Simulation summary

At the GGA-PBEsol level, hexagonal AgCuRb2Te2 (P-6m2, no. 187) (lattice fixed to that of K2AgCuTe2) shows a mean nearest-neighbour distance of 2.959 angstrom and an average distance from the Rb site to its 12 nearest neighbors of 3.602 angstrom.
According to HSE12s, cubic Au2Ga3Zn (Pn-3m, no. 224) has an atomic volume of 18.8 A^3/atom.
At the r²SCAN level, monoclinic O12Si2Y5 (C2/m, no. 12) (lattice fixed to that of Y5Ge2O12) shows a mean nearest-neighbour distance of 2.036 angstrom and an average distance from the Si site to its 6 nearest neighbors of 1.835 angstrom.
According to vdW-DF2, Ru4IrCo (P3m1) (-2.4% uniaxial strain along [11-20], other dimensions held) has a calculated VBM–CBM gap of 0.00 eV.
According to MACE-MPA-0 (machine-learned potential), tetragonal GeTeU (I4/mmm, no. 139) has an atomic volume of 24.7 A^3/atom. Measurements on it find a volume of 24.73 Å³/atom (diffraction).
At the DD-RSH-CAM level, Sr2AlNbO6 (Fm-3m) (+3.6% uniaxial strain along [111]) shows a calculated minimum vertical band gap of 5.765 eV.
According to r²SCAN, orthorhombic NbPdSi (Pnma, no. 62) ((010)-plane biaxial strain: -1.2%) has a maximum distance from Pd to its first-shell neighbors of 2.482 angstrom and an out-of-plane strain ε⊥ for the (010) orientation of 1.467 %.
According to MS1, BaAl2HfO6 (R32) (remark: doubtful: it includes the strain energy of another functional's geometry) has an E_form of -3.01 eV/atom.